Zr3Si (space group I4/mmm) | HSE06 | density of states N(E) averaged over approximately EF ± 0.2 eV: 0.633 states/eV per atom | average electron speed at the Fermi level: 4.360 10⁵ m/s
TaW5Mo2 (space group I4/mmm) | AM05 | atomic volume: 16 A^3/atom
CdMg4S4Se (space group I-4m2), -1.5% biaxial strain in the (110) plane | PBEsol | lowest ω_opt(Γ) (< 0 if imaginary): 49.71 cm^-1 | mean clamped-ion dielectric constant: 4.635 | polarization-averaged long-wavelength refractive index: 2.153
BeTlAlSe4 (space group I-4, no. 82) | r²SCAN | atomic volume: 25 A^3/atom
Mg2BeHg3Te6 (space group P3m1, no. 156) | PBEsol | second-order elastic constant C44: 12.03 GPa | Poisson's ratio (Voigt–Reuss–Hill average): 0.354 | longitudinal sound speed in the polycrystalline material: 3.107 km s⁻¹ | polycrystalline transverse sound velocity: 1.478 km s⁻¹ | Debye temperature derived from elastic moduli: 155.7 K
LaAg2Al3 (space group P6/mmm, no. 191) | PBEsol | formation energy from the elements: -0.4 eV per atom
Cd6SnO8 (space group Fm-3m, no. 225) | MS1 | formation energy from the elements: -1.2 eV per atom
Nb2AuC (space group P63/mmc, no. 194) | PBEsol | density of states N(E) averaged over approximately EF ± 0.2 eV: 0.509 states/eV per atom | shear modulus (VRH average): 86.48 GPa | Hill-averaged Young's modulus: 228.6 GPa | second-order elastic constant C11: 336.7 GPa | second-order elastic constant C12: 131.7 GPa | second-order elastic constant C13: 161.6 GPa
ordered MoSi0.5Ge1.5 (space group C2, no. 5) | LDA (remark: doubtful: it includes the strain energy of another functional's geometry) | formation energy from the elements: -0.2 eV per atom
KB3S5 (space group P1, no. 1) | evGW0@r²SCAN | computed electronic band gap: 4.7 eV
HfZr5Al3N3 (space group Cm, no. 8), lattice fixed to that of HfZr5Ga3N3 | PBEsol | density of states N(E) averaged over approximately EF ± 0.4 eV: 0.383 states/eV per atom
ZrVN2 (space group Pmma, no. 51) | HSE06 | net magnetic moment μ: 0.3 μB per atom
ordered AlAs0.25Sb0.75 (space group Amm2, no. 38) | r²SCAN | atomic volume: 28 A^3/atom
HfGeO4 (space group I-4m2, no. 119) | PET-MAD-S 1.6 (machine-learned potential) | bulk modulus B: 195 GPa [experimental value: HfGeO4 (I41/a): bulk modulus = 242 GPa (high-pressure angle-dispersive powder X-ray diffraction)]
VMoSe2Te2 (space group P-6m2, no. 187) | rVV10 | net magnetic moment μ: 0.2 μB per atom
Y4In3GaSe2 (space group Pm, no. 6) | PET-OMat-S (machine-learned potential) | lowest ω_opt(Γ) (< 0 if imaginary): 58.53 cm^-1
CdAs2 (space group I4122), at 4.5 GPa | AM05 | computed direct band gap: 0.983 eV
InAsO4 (space group Cmcm, no. 63) | PBEsol (remark: without LO-TO splitting) | maximum zone-center phonon frequency (no LO-TO splitting): 871 cm^-1
V2Co3Al (space group P4/mmm, no. 123) | PBEsol+SOC | computed electronic band gap: 0.0 eV
ordered In0.5Al0.5N (space group R3m, no. 160), -1.6% equibiaxial strain in (10-10) | PBEsol+D3 | atomic volume: 13 A^3/atom
TaPd2 (space group Immm, no. 71), uniaxial [001] strain of -0.75% | r²SCAN | density of states N(E) averaged over approximately EF ± 0.2 eV: 0.558 states/eV per atom | average electron speed at the Fermi level: 5.433 10⁵ m/s | strain-induced change in total energy: 0.644 meV atom⁻¹ | uniaxial stress (tension positive): -1.857 GPa
LuFeNO (space group P4/mmm) | r²SCAN+rVV10 | maximum local spin moment: 3.512 μB
Ti4SiC2S (space group P-6m2, no. 187) | PBEsol | bulk modulus B: 184 GPa
Mg5ZnSe2Te4 (space group P3m1, no. 156) | PET-OMAD-S (machine-learned potential) | shear modulus (VRH average): 11.66 GPa | Hill-averaged Young's modulus: 31.82 GPa | second-order elastic constant C11: 59.17 GPa | second-order elastic constant C12: 31.57 GPa | second-order elastic constant C13: 27.34 GPa | second-order elastic constant C33: 62.60 GPa
NbPd2Zn (space group Fmmm, no. 69), lattice fixed to that of VPd2Zn | HSE06 | computed electronic band gap: 0.0 eV
WRuCoPt (space group Pmmm, no. 47) | r²SCAN | atomic volume: 14 A^3/atom
Co5Al3 (space group Im-3m, no. 229) | PBEsol | computed electronic band gap: 0.0 eV
Pb4Ir2Pt2C3N (space group Fmmm, no. 69) | r²SCAN (remark: doubtful: two programs disagree under PBEsol) | atomic volume: 19 A^3/atom
PtGe (space group P3m1, no. 156) | PBEsol | atomic volume: 18 A^3/atom [experimental value: PtGe (Pnma): volume = 16.14 Å³/atom (diffraction)]
CaSrSb (space group I4/mmm, no. 139) | PBEsol | bulk modulus B: 32 GPa
CuInTe2 (space group I-42d), -0.5% biaxial strain in the (110) plane | PBEsol+D3 | computed direct band gap: 0.173 eV [experimental value: unstrained CuInTe2 (I-42d): band gap = 0.95 eV]
InB3Sb2As2 (space group Amm2, no. 38) | vdW-DF3-opt2 | density of states N(E) averaged over approximately EF ± 0.2 eV: 0.184 states/eV per atom